Simulation summary

When BiO2 [C2/c] is calculated with r²SCAN, the a-axis length is 12.42 Å, the b is 5.164 Å and the c-axis length is 5.605 Å. Experimentally, it has a = 12.367, b = 5.118, c = 5.567 Å (powder diffraction, on the paper's own axes).

We ran HSE on YRhTe [F-43m] and found that its a-axis length is 6.472 Å, its mass density is 7.827 g/cm3, its mean nearest-neighbour distance is 2.802 Å and its avg. distance from Y to its 4 NNs is 2.802 Å.

When ZrMnFeP2 [I-4m2] is calculated with r²SCAN, the a-axis length is 3.775 Å and the c-axis length is 9.028 Å.

We ran r²SCAN on Co8Ge [I4/mmm] and found that its a-axis length is 7.516 Å and its c-axis length is 3.550 Å.

When an Al dopant on a Fe site in pyrite-type iron(II) fluoride (1-in-16 replacement) is calculated with r²SCAN, the a-axis length is 5.095 Å, the mean distance between the dopant and its 6 nearest neighbours is 1.831 Å and the change in average atomic volume is 0.171 %.

We ran GGA-PBEsol on a film, in (101) orientation, of Y4ZnAl (~10 Å thick) and found that its a-axis length is 3.512 Å, its b is 12.91 Å, its mean nearest-neighbour distance is 3.034 Å and its thickness excluding van der Waals radii is 8.835 Å.

We ran r²SCAN on an Ag dopant on a Sr site in strontium orthostannate [P4_2/ncm] (1-in-8 replacement) and found that its a-axis length is 5.744 Å, its c-axis length is 12.52 Å, its mean distance between the dopant and its 7 nearest neighbours is 2.643 Å and its change in average atomic volume is -0.864 %.

When Fe4CoGe2 [R-3m] is calculated with r²SCAN, the a-axis length is 4.049 Å and the c-axis length is 17.95 Å.

When a Fe dopant on a W site in orthorhombic tungsten diphosphide (1-in-12 replacement) is calculated with r²SCAN, the a-axis length is 3.164 Å, the b is 11.18 Å, the c-axis length is 4.985 Å, the mean distance between the dopant and its 7 nearest neighbours is 2.460 Å and the change in average atomic volume is -0.650 %.

We ran r²SCAN on a Te dopant on a Se site (6-fold site) in ScAgSe2 [R3m] (1-in-14 replacement) and found that its a-axis length is 3.951 Å, its c-axis length is 21.42 Å, its mean distance between the dopant and its 6 nearest neighbours is 2.919 Å and its change in average atomic volume is 1.473 %.

When Sb substituting for Ge in CdGePAs [C2] (1 in 10) is calculated with r²SCAN, the a-axis length is 8.347 Å, the b is 11.21 Å, the c-axis length is 5.850 Å, the mean distance between the dopant and its 4 nearest neighbours is 2.588 Å and the change in average atomic volume is 2.233 %.

When a Cd dopant on an Al site in InAlPAs [P-4m2] (doped with 25% cadmium) is calculated with r²SCAN, the a-axis length is 4.102 Å, the c-axis length is 11.80 Å, the mean distance between the dopant and its 4 nearest neighbours is 2.598 Å and the change in average atomic volume is 2.603 %.

When a Ti dopant on a Cr site in Ta2CrB2 [P4/mbm] (1-in-6 replacement) is calculated with r²SCAN, the a-axis length is 5.946 Å, the c-axis length is 3.231 Å, the mean distance between the dopant and its 4 nearest neighbours is 2.414 Å and the change in average atomic volume is 1.261 %.

When Pd substituting for Ni in L12 MnNi3 [Pm-3m] (1 in 24) is calculated with GGA-PBEsol, the a-axis length is 3.522 Å, the mean distance between the dopant and its 12 nearest neighbours is 2.535 Å and the change in average atomic volume is 1.542 %.

When a Lu dopant on a Sc site in Sc2Pt5Ge [Pbam] (1-in-8 replacement) is calculated with r²SCAN, the a-axis length is 5.666 Å, the b is 11.32 Å, the c-axis length is 4.021 Å, the mean distance between the dopant and its 12 nearest neighbours is 2.887 Å and the change in average atomic volume is 0.859 %.

When HfTiZr4N2 [C2/m] is calculated with r²SCAN, the a-axis length is 5.388 Å, the b is 9.915 Å, the c-axis length is 3.338 Å, the mass density is 7.343 g/cm3, the mean nearest-neighbour distance is 2.175 Å and the avg. distance from Hf to its 2 NNs is 2.176 Å.